Calculated properties

Within DFT (r2SCAN), half-Heusler TaFeSb (F-43m) is found to have a linear pressure coefficient of E_g of 1.8 meV/GPa, a theoretical hydrostatic deformation potential of the gap (dE_g/dlnV) of -0.35 eV, a theoretical derivative of the smallest direct gap with respect to ln V of -2.18 eV and a bulk modulus B of 190 GPa.
WMoO6 (R3m) was studied in DFT (r2SCAN), where its linear pressure coefficient of E_g equals -28.5 meV/GPa, its theoretical hydrostatic deformation potential of the gap (dE_g/dlnV) equals 3.93 eV, its theoretical derivative of the smallest direct gap with respect to ln V equals 4.05 eV and its bulk modulus B equals 138 GPa.
Mg2CrTaO6 (P21/m) was studied in r2SCAN+U, where its linear pressure coefficient of E_g equals -7.2 meV/GPa, its theoretical hydrostatic deformation potential of the gap (dE_g/dlnV) equals 1.38 eV, its theoretical derivative of the smallest direct gap with respect to ln V equals 1.37 eV, its d ln μ/d ln V of the magnetic moment μ equals 0.16 and its bulk modulus B equals 191 GPa.
Within DFT (r2SCAN), CaCuF6Pd (P42nm) is found to have a linear pressure coefficient of E_g of -5.0 meV/GPa, a theoretical hydrostatic deformation potential of the gap (dE_g/dlnV) of 0.48 eV, a theoretical derivative of the smallest direct gap with respect to ln V of 0.19 eV, a d ln μ/d ln V of the magnetic moment μ of 0.10 and a bulk modulus B of 96.3 GPa.
Within DFT (r2SCAN), O4SbY (P-1) is found to have a linear pressure coefficient of E_g of 37.4 meV/GPa, a theoretical hydrostatic deformation potential of the gap (dE_g/dlnV) of -5.84 eV, a theoretical derivative of the smallest direct gap with respect to ln V of -6.05 eV and a bulk modulus B of 156 GPa.
CrAlP (I4mm) was studied in DFT (r2SCAN), where its linear pressure coefficient of E_g equals 1.0 meV/GPa, its theoretical hydrostatic deformation potential of the gap (dE_g/dlnV) equals -0.16 eV, its theoretical derivative of the smallest direct gap with respect to ln V equals -0.85 eV and its bulk modulus B equals 164 GPa.
Within DFT (r2SCAN), Bi4O7 (P-1) is found to have a linear pressure coefficient of E_g of -5.1 meV/GPa, a theoretical hydrostatic deformation potential of the gap (dE_g/dlnV) of 0.39 eV, a theoretical derivative of the smallest direct gap with respect to ln V of 1.45 eV and a bulk modulus B of 75.9 GPa. When it is measured, the bulk modulus is 101 GPa (synchrotron powder XRD in a diamond anvil cell).
Within r2SCAN+rVV10, C2H6KN4O4P (Fdd2) is found to have a linear pressure coefficient of E_g of -24.8 meV/GPa, a theoretical hydrostatic deformation potential of the gap (dE_g/dlnV) of 0.79 eV, a theoretical derivative of the smallest direct gap with respect to ln V of 0.46 eV and a bulk modulus B of 31.8 GPa.
Within DFT (r2SCAN), Na8P4Ti (Fd-3m) is found to have a linear pressure coefficient of E_g of 36.2 meV/GPa, a theoretical hydrostatic deformation potential of the gap (dE_g/dlnV) of -1.10 eV and a bulk modulus B of 30.3 GPa.
Within r2SCAN+U, MgO8Ti4 (P1) is found to have a linear pressure coefficient of E_g of -36.6 meV/GPa, a theoretical hydrostatic deformation potential of the gap (dE_g/dlnV) of 5.16 eV, a d ln μ/d ln V of the magnetic moment μ of 0.34 and a bulk modulus B of 141 GPa.
MgO4V2 (Cm) was studied in r2SCAN+U, where its linear pressure coefficient of E_g equals -11.5 meV/GPa, its theoretical hydrostatic deformation potential of the gap (dE_g/dlnV) equals 2.06 eV, its theoretical derivative of the smallest direct gap with respect to ln V equals 1.90 eV, its d ln μ/d ln V of the magnetic moment μ equals 0.24 and its bulk modulus B equals 180 GPa.
La2Te2S (Cmc21) was studied in r2SCAN+rVV10, where its linear pressure coefficient of E_g equals -57.6 meV/GPa, its theoretical hydrostatic deformation potential of the gap (dE_g/dlnV) equals 2.91 eV, its theoretical derivative of the smallest direct gap with respect to ln V equals 2.91 eV and its bulk modulus B equals 50.6 GPa.